RuZrN2 (C2/m)
functional: DFT-LDA
mean atomic volume: 10 A^3/atom

KTaN2 (Fd-3m)
functional: r2SCAN meta-GGA
mean atomic volume: 22 A^3/atom

InSbS3 (Cmc21)
functional: SevenNet-l3i5+D3(BJ) (machine-learned potential)
mean atomic volume: 24 A^3/atom

Mo15Sn2Se19 (R-3c)
functional: CAM-B3LYP
mean atomic volume: 23 A^3/atom

CrPt5 (P4/mmm)
functional: PET-OMat-S (machine-learned potential)
mean atomic volume: 15 A^3/atom

GaSiGe2C3N (Pm)
functional: PET-MAD-S 1.6+D3(BJ) (machine-learned potential)
mean atomic volume: 11 A^3/atom

BiF3 (Cmcm)
functional: MACE-MPA-0+D3(BJ) (machine-learned potential)
mean atomic volume: 14 A^3/atom
measured: BiF3 (Fm-3m): volume 12.09 Å³/atom (295 K, diffraction)

MgLi2SiS4 (I-42m)
functional: PET-MAD-S 1.6 (machine-learned potential)
mean atomic volume: 20 A^3/atom

Ag2CuAsS4 (Ama2)
functional: DFT (PBEsol)
mean atomic volume: 20 A^3/atom

CaF2 (P6_3/mmc), at 4 GPa
functional: HSE06 hybrid DFT
mean atomic volume: 12 A^3/atom
measured: CaF2 (Fm-3m) at ambient pressure: volume 13.50 Å³/atom (100 K, diffraction)

BeZn6S7 (R3m)
functional: DFT (PBEsol)
mean atomic volume: 19 A^3/atom

Hf2MoGe2 (P4/mbm)
functional: HSE06 hybrid DFT
mean atomic volume: 17 A^3/atom

H2CdF4 (C2/m)
functional: DFT (PBEsol)
mean atomic volume: 11 A^3/atom

Al2TeSe (P-3m1)
functional: DFT-LDA
mean atomic volume: 27 A^3/atom

C6H3I3 (P2_12_12_1)
functional: PET-MAD-S 1.6+D3(BJ) (machine-learned potential)
mean atomic volume: 18 A^3/atom
measured: volume 18.62 Å³/atom (161 K, diffraction)

Ba6MgCu (I4/mmm)
functional: HSE06 hybrid DFT
mean atomic volume: 52 A^3/atom